First-principles data

C [Fmmm] by optB88-vdW => volume 9 Å³/atom [measured: volume = 8.74 Å³/atom (diffraction)]
antimony sulfide iodide [Pnma, orthorhombic] by PET-OMat-S+D3(BJ) (machine-learned potential) => volume 29 Å³/atom [measured: volume = 29.73 Å³/atom (diffraction)]